Simulation summary

Task: estimate the PBEsol, at 300 K with vibrations result for tetragonal BaBr4Zn (P-421c, no. 114).
Answer: volume at 300 K with vibrations by PBEsol 33.71 Å³ per atom

Q: What does PBEsol, at 300 K with vibrations give for monoclinic Ba(OH)2·H2O (Pm, no. 6)?
A: The volume at 300 K with vibrations by PBEsol is 10.44 Å³ per atom.

Q: What does PBEsol, at 300 K with vibrations give for SrHfSiO5 (C2/c)?
A: The volume at 300 K with vibrations by PBEsol is 13.35 Å³ per atom.

Task: estimate the PBEsol, at 300 K with vibrations result for tetragonal F4LuNa (I41/amd, no. 141).
Answer: volume at 300 K with vibrations by PBEsol 12.94 Å³ per atom

Task: estimate the PBEsol, at 300 K with vibrations result for rock-salt FLi.
Answer: volume at 300 K with vibrations by PBEsol 8.42 Å³ per atom
In experiments on it, the volume is 8.17 Å³/atom (diffraction).

Q: What does PBEsol, at 300 K with vibrations give for orthorhombic Lu2PbSe4 (Cmc21, no. 36)?
A: The volume at 300 K with vibrations by PBEsol is 26.21 Å³ per atom.

Q: What does PBEsol, at 300 K with vibrations give for Li4ZrTiN4 (P2)?
A: The volume at 300 K with vibrations by PBEsol is 9.56 Å³ per atom.

Task: estimate the PBEsol, at 300 K with vibrations result for rhombohedral AuLu3O6Rb2 (R-3m, no. 166).
Answer: volume at 300 K with vibrations by PBEsol 15.94 Å³ per atom